Computed values

When ordered Zr0.5Hf0.5Si in Pmmm (lattice parameters set to ZrTiSi2 values) is calculated with PBE, the average distance from each atom to its closest neighbor is 2.714 Å and the average nearest-neighbor distance at the 12-coordinate Hf site is 2.861 Å.
When Ca2GaPb in Amm2 (lattice parameters set to Ca2GaSn values) is calculated with PBEsol, the average distance from each atom to its closest neighbor is 2.981 Å and the average nearest-neighbor distance at the 2-coordinate Pb site is 2.800 Å.
We ran PBEsol on Al3AsSb2 in P3m1 (ε_biax = -3% in the (10-10) plane, all other strains zero) and found that its average distance from each atom to its closest neighbor is 2.512 Å, its shortest Sb–neighbor distance in the first coordination shell is 2.580 Å and its longest center-to-vertex distance in the Sb coordination polyhedron is 2.604 Å.
We ran PBEsol on AuMg in Pm-3m (lattice parameters set to LiAu values) (remark: doubtful) and found that its average distance from each atom to its closest neighbor is 2.647 Å and its average nearest-neighbor distance at the 8-coordinate Mg site is 2.647 Å.
We ran PBE on HfWTe8 in P422 (-2.25% biaxial strain in the (001) plane, other dimensions held) and found that its average distance from each atom to its closest neighbor is 2.858 Å, its shortest W–neighbor distance in the first coordination shell is 2.847 Å and its longest center-to-vertex distance in the W coordination polyhedron is 2.847 Å.
We ran PBE on a 2D form of Hf2Se6V (in-plane strain: +1%, biaxial) and found that its average distance from each atom to its closest neighbor is 2.611 Å, its vertical distance between the top and bottom atoms is 3.196 Å, its shortest V–neighbor distance in the first coordination shell is 2.564 Å and its longest center-to-vertex distance in the V coordination polyhedron is 2.574 Å.
We ran PBEsol on PPtSiTi in P4/nmm (lattice parameters set to ZrPtSiP values) and found that its average distance from each atom to its closest neighbor is 2.618 Å and its average nearest-neighbor distance at the 12-coordinate Ti site is 2.897 Å.
We ran PBEsol on a 2D form of PbCl2 (lead chloride) (+1% uniaxial strain along the shortest lattice vector, other dimensions fixed) and found that its average distance from each atom to its closest neighbor is 2.894 Å, its vertical distance between the top and bottom atoms is 2.965 Å, its shortest Cl–neighbor distance in the first coordination shell is 2.894 Å and its longest center-to-vertex distance in the Cl coordination polyhedron is 2.898 Å.
When cubic F6FeZr (lattice parameters set to MnZrF6 values) is calculated with PBEsol, the average distance from each atom to its closest neighbor is 2.035 Å and the average nearest-neighbor distance at the 6-coordinate Fe site is 2.077 Å.
We ran PBEsol on a 2D form of GaNaSe2 and found that its average distance from each atom to its closest neighbor is 2.661 Å, its vertical distance between the top and bottom atoms is 6.286 Å, its lattice parameter along the a axis is 3.628 Å and its average nearest-neighbor distance at the 4-coordinate Na site is 2.913 Å.
We ran PBE on Fe2PdRu in P4/mmm (lattice parameters set to Fe2CoPd values) and found that its average distance from each atom to its closest neighbor is 2.553 Å and its average nearest-neighbor distance at the 12-coordinate Ru site is 2.605 Å.
We ran r2SCAN on AlBN2 in R3m (ε_biax = +2% in the (0001) plane, all other strains zero) and found that its average distance from each atom to its closest neighbor is 1.658 Å, its shortest Al–neighbor distance in the first coordination shell is 1.824 Å and its longest center-to-vertex distance in the Al coordination polyhedron is 1.881 Å.
When Sc2O3 (scandium oxide) in Fdd2 (lattice parameters set to Au2O3 values) is calculated with PBEsol, the average distance from each atom to its closest neighbor is 2.037 Å and the average nearest-neighbor distance at the 4-coordinate Sc site is 2.119 Å.
We ran PBE on AlBiLaO6Sc in R3 (-3.6% [1-100] uniaxial strain, lateral dimensions fixed) and found that its average distance from each atom to its closest neighbor is 2.015 Å, its shortest Sc–neighbor distance in the first coordination shell is 2.055 Å and its longest center-to-vertex distance in the Sc coordination polyhedron is 2.232 Å.
We ran PBEsol on NiPdSi4Ti2 in Pm (under +6.75% shear between [010] and [001]) and found that its average distance from each atom to its closest neighbor is 2.343 Å, its shortest Si–neighbor distance in the first coordination shell is 2.267 Å and its longest center-to-vertex distance in the Si coordination polyhedron is 3.037 Å.
When a 2D form of AsCrSe4 (in-plane strain: +3%, biaxial) is calculated with PBEsol, the average distance from each atom to its closest neighbor is 2.495 Å, the vertical distance between the top and bottom atoms is 2.894 Å, the shortest Cr–neighbor distance in the first coordination shell is 2.468 Å and the longest center-to-vertex distance in the Cr coordination polyhedron is 2.481 Å.
When GaAlPSb in P3m1 (on the lattice of GaAlAsSb) is calculated with PBE, the average distance from each atom to its closest neighbor is 2.528 Å and the average nearest-neighbor distance at the 4-coordinate P site is 2.517 Å.
When Al3Mo2 in I4/mmm (lattice parameters set to Ru2Al3 values) is calculated with PBE, the average distance from each atom to its closest neighbor is 2.611 Å and the average nearest-neighbor distance at the 14-coordinate Mo site is 2.789 Å.
When Si9Sn5 in R3m (lattice parameters set to Ge5Si9 values) is calculated with PBE, the average distance from each atom to its closest neighbor is 2.356 Å and the average nearest-neighbor distance at the 4-coordinate Sn site is 2.508 Å.
We ran PBEsol on GaN4ScY2 in R3m (lattice parameters set to Y2ScInN4 values) and found that its average distance from each atom to its closest neighbor is 2.333 Å and its average nearest-neighbor distance at the 6-coordinate Ga site is 2.278 Å.
When O6Sr2TiV in P4/mmm (under +2.25% shear between [100] and [001]) is calculated with r2SCAN, the average distance from each atom to its closest neighbor is 2.089 Å, the shortest Sr–neighbor distance in the first coordination shell is 2.708 Å and the longest center-to-vertex distance in the Sr coordination polyhedron is 2.783 Å.
We ran PBE on a sheet of In2ScSbSe2Te4 (on the lattice of Bi2ScSbSe2Te4) and found that its average distance from each atom to its closest neighbor is 2.870 Å, its vertical distance between the top and bottom atoms is 6.852 Å and its d_avg (In site to first-shell neighbours) is 2.881 Å.
When NbSe2 (niobium diselenide) in P63/mmc (lattice parameters set to NbS2 values) is calculated with PBE+D3(BJ), the average distance from each atom to its closest neighbor is 2.548 Å and the average nearest-neighbor distance at the 3-coordinate Se site is 2.548 Å.
We ran PBEsol on ZrN (zirconium nitride) in P63/mmc (+1% [0001] uniaxial strain, lateral dimensions fixed) and found that its average distance from each atom to its closest neighbor is 2.285 Å, its shortest N–neighbor distance in the first coordination shell is 2.285 Å and its longest center-to-vertex distance in the N coordination polyhedron is 2.285 Å.
When AlGaO3 in Cm (ε_biax = +1.5% in the (001) plane, all other strains zero) is calculated with PBEsol, the average distance from each atom to its closest neighbor is 1.839 Å, the shortest O–neighbor distance in the first coordination shell is 1.785 Å and the longest center-to-vertex distance in the O coordination polyhedron is 2.075 Å.
We ran PBEsol on a 2D form of PtSe2 (platinum diselenide) (in-plane strain: +1.5%, biaxial) and found that its average distance from each atom to its closest neighbor is 2.511 Å, its vertical distance between the top and bottom atoms is 2.535 Å, its shortest Pt–neighbor distance in the first coordination shell is 2.511 Å and its longest center-to-vertex distance in the Pt coordination polyhedron is 2.511 Å.
When O7TaY3 in Cmmm (lattice parameters set to La3TaO7 values) is calculated with PBE, the average distance from each atom to its closest neighbor is 2.178 Å and the d_avg (Y site to first-shell neighbours) is 2.498 Å.
We ran PBEsol on MnTe in P63/mmc (+0.75% shear strain between [0001] and [1-100]) and found that its average distance from each atom to its closest neighbor is 2.773 Å and its shortest Mn–neighbor distance in the first coordination shell is 2.772 Å.
When HfCl4 in P2/c is calculated with PBE+D3(BJ) (remark: doubtful), the average distance from each atom to its closest neighbor is 2.376 Å and the lattice parameter along the a axis is 6.306 Å. In experiments on it, a = 6.327, b = 7.377, c = 6.2 Å (diffraction, on the paper's own axes).
We ran PBEsol on AlInN3Y in P3m1 (ε_biax = -3% in the (0001) plane, all other strains zero) and found that its average distance from each atom to its closest neighbor is 2.188 Å, its shortest Al–neighbor distance in the first coordination shell is 2.102 Å and its longest center-to-vertex distance in the Al coordination polyhedron is 2.123 Å.
When K2PdF4 (potassium tetrafluoropalladate(II)) in I4/mmm (lattice parameters set to K2PtF4 values) is calculated with PBEsol, the average distance from each atom to its closest neighbor is 2.227 Å and the average nearest-neighbor distance at the 6-coordinate Pd site is 2.164 Å.
When a 2D form of ClPW (in-plane strain: +4%, biaxial) is calculated with PBEsol, the average distance from each atom to its closest neighbor is 2.468 Å, the vertical distance between the top and bottom atoms is 3.237 Å, the shortest Cl–neighbor distance in the first coordination shell is 2.485 Å and the longest center-to-vertex distance in the Cl coordination polyhedron is 2.485 Å.